[DFT (PBEsol)] ordered V3Mo0.5W1.5 in No. 38: V/N = 13.9 Å3/atom
[PET-OMat-S (machine-learned potential)] GdAgGa2Al in No. 119: V/N = 19.6 Å3/atom
[hybrid DFT (HSE06)] Bi2VSbO8 in No. 82, under 20 GPa pressure: V/N = 11.7 Å3/atom
[DFT (r2SCAN)] Ge2Sn4SiC in No. 38: V/N = 25.1 Å3/atom
[DFT (r2SCAN)] YScGe in No. 129: V/N = 23.2 Å3/atom
[PET-OMat-S (machine-learned potential)] W2Ge3 in No. 139: V/N = 15.5 Å3/atom
[MACE-MPA-0 (machine-learned potential)] Mg3Zr4Al in No. 123: V/N = 21.1 Å3/atom
[vdW-DF2] PoSe2 in No. 12: V/N = 33.5 Å3/atom
[DFT (r2SCAN)] Fe3RuAl8 in No. 71: V/N = 12.8 Å3/atom
[DFT (r2SCAN)] Ba3PtO4 in No. 139: V/N = 18.2 Å3/atom
[GFN1-xTB (tight binding)] zinc blende GaAs: V/N = 24.1 Å3/atom [experiment: volume = 22.59 Å³/atom (diffraction)]
[OFR2] NaMgLaAg in F-43m: V/N = 25.9 Å3/atom
[SevenNet-l3i5+D3(BJ) (machine-learned potential)] Cu2ZnGeS3Te in No. 8: V/N = 20.1 Å3/atom
[DFT (r2SCAN)] AuAg4In in No. 156: V/N = 18.3 Å3/atom
[hybrid DFT (HSE06)] Ca2GaSbO6 in C2/m: V/N = 11.5 Å3/atom
[PET-OMAD-S+D3(BJ) (machine-learned potential)] LuScS2Cl2 in No. 25: V/N = 22.4 Å3/atom